Simulation summary

anduoite (RuAs2) by GGA-PBEsol => hole mass (harmonic mean over directions) 0.279 m_e
Ca2AlTaO6 (I4/m), 4 GPa by MACE-MPA-0 (machine-learned potential) => volume 11.2 Å³/atom
CuAu-ordered Ga0.5Al0.5N, shear strain of +4.5% between the [110] and [001] directions by GGA-PBEsol (remark: without LO-TO splitting) => highest zone-center phonon 697 cm-1
NbWVSi6 (Fmm2) by GGA-PBEsol => density of states within about 0.2 eV of the Fermi level 0.320 states/eV per atom
CdSnSiGeO7 (P1) by r²SCAN (remark: doubtful) => hole mass (harmonic mean over directions) 2.245 m_e
Al4Ga4P5As3 (Cm) by GFN1-xTB (tight binding) => lowest optical phonon at the zone centre (negative if imaginary) 54.02 cm⁻¹
LaFeO3 (R-3c), at 12 GPa by SCAN => magnetic moment 0.71 μB/atom [experiment: LaFeO3 (orthorhombic perovskite, Pnma) at ambient pressure: saturation moment per atom = 0.0088 μB (single crystal, in a saturating field, weak ferromagnetic moment of canted antiferromagnet)]
Sc3TiO6 (P-62m), at the lattice parameters of Y3TiO6 by HSEsol => calculated band gap 0.00 eV
rhombohedral Bi (R-3m) by GGA-PBE => volume 36.8 Å³/atom [experiment: volume = 35.38 Å³/atom (diffraction)]
Zn2TiMnO6 (P4/mmm), on the lattice of Cd2TiMnO6 by GGA-PBE => calculated band gap 0.00 eV
Zr2VRu3Si3 (Amm2), +3.6% shear strain between [100] and [010] by PET-OMat-S (machine-learned potential) => energy relative to the unstrained cell 7.075 meV/atom, shear stress 4.119 GPa
fluorite CdF2 (Fm-3m) by HSE06@PBE => calculated smallest direct gap 5.755 eV [experiment: smallest direct gap = 8.4 eV]